Computed values

DFT-PBE run on Zr₂NbMoC₄ [C2/m, No. 12], neutral missing C atom (next to 2 Mo, 1 Nb and 3 Zr), 32 atoms/cell finished: electronic DOS in a window of about ±0.4 eV centered on the Fermi energy = 0.352 states/eV per atom
PET-OMat-S (machine-learned potential) run on PdCuSi₄ [R3̄m, No. 166] finished: cell volume per atom = 16 Å³/atom
DFT-PBEsol run on (112̄0)-oriented zinc silicon nitride surface [R3m, No. 160], thickness t = 6.1 Å finished: calculated bandgap energy = 1.4 eV
DFT-PBEsol run on Ga₃FeO₆ [R3, No. 146] finished: largest single-site spin moment (m_max) = 3.980 μB
MACE-MPA-0 (machine-learned potential) run on (1 1 0)-oriented chalcopyrite copper gallium selenide surface, thickness t = 17.7 Å finished: E_surf = 0.4 J m-2
DFT-PBEsol run on HfWNi4 [C2/m], (100) surface, 3.9 Å film finished: E_vac − E_F = 4.9 eV
rVV10 run on ordered Hf₀.₅Zr₀.₅SeTe [P2/m, No. 10], 2D sheet, 1 monolayer finished: ΔE_f = -0.9 eV/atom
r2SCAN+D3(BJ)-ATM run on GeSiN2O [P21], (001) surface, 4.8 Å film finished: E_surf = 1.8 J m-2
DFT (LDA) run on (1 0 0)-oriented tetragonal zirconium oxysulfide surface [P4/nmm, No. 129], thickness t = 9.0 Å finished: calculated bandgap energy = 1.6 eV
GLLB-SC run on Be2ZnF6 [C222] (remark: doubtful) finished: hole effective mass (harmonic mean over directions) = 3.908 m0
revPBE+D3 run on ordered Sb₂S₁.₅Se₁.₅ [Pmc2₁, No. 26], 2D sheet, 1 monolayer finished: calculated bandgap energy = 1.1 eV [measured: Sb2S1.5Se1.5 (alloy, Pnma): band gap 1.33 eV (nanostructure, optical absorption)]
DFT-PBEsol run on Au3Ag3In2 [P2], neutral Ag vacancy (site 1 of 3), 32-atom cell finished: electronic DOS in a window of about ±0.4 eV centered on the Fermi energy = 0.289 states/eV per atom